formula  space group  system  observed  functional  remark  volume per atom [A^3/atom]
Rb3KI4  Cmmm  -  -  DFT-PBEsol  -  47.1
TiAl3-type VPt3  -  biaxially strained by +3% in the (100) plane  unstrained VPt3 (I4/mmm): volume = 14.58 Å³/atom (diffraction)  DFT-PBEsol  -  14.8
Pd3Au  I4/mmm  -  -  DFT-r2SCAN  -  15.5
CsK2I3  P-3m1  -  -  WC  -  47.4
RbLi2As  R3m  -  -  PET-OMat-S (machine-learned potential)  -  27.8
Ca2HfZrSbP3  Pm  -  -  DFT-r2SCAN  -  22.8
K2LuInO4  P2/m  -  -  DFT-PBEsol  -  14.7
WZr2S3Se3  P3m1  -  -  r2SCAN+rVV10  -  22.4
B2 MnPd  Pm-3m  -  volume = 15.63 Å³/atom (diffraction)  MACE-MPA-0 (machine-learned potential)  not the ground state  15.2
CdBi2SiN4  I-42m  at 10 GPa  -  DFT-PBEsol  -  14.8
CaY2Cu  P4/mmm  -  -  TM  -  28.3
Zn4OTeS2  P-42m  -  -  OFR2  -  19.0
zinc blende ZnS  -  -  volume = 20.51 Å³/atom (diffraction)  DFT-r2SCAN  -  19.6
Y2Sc4In2PN  I4/mmm  -  -  DFT-r2SCAN  -  22.0
LiZnAs  Cmc2_1  -  -  r2SCAN+D3(BJ)-ATM  -  16.3
B1 CaTe  -  biaxially strained by +3% in the (110) plane  unstrained CaTe (Fm-3m): volume = 31.93 Å³/atom (diffraction)  DFT-PBEsol  -  32.4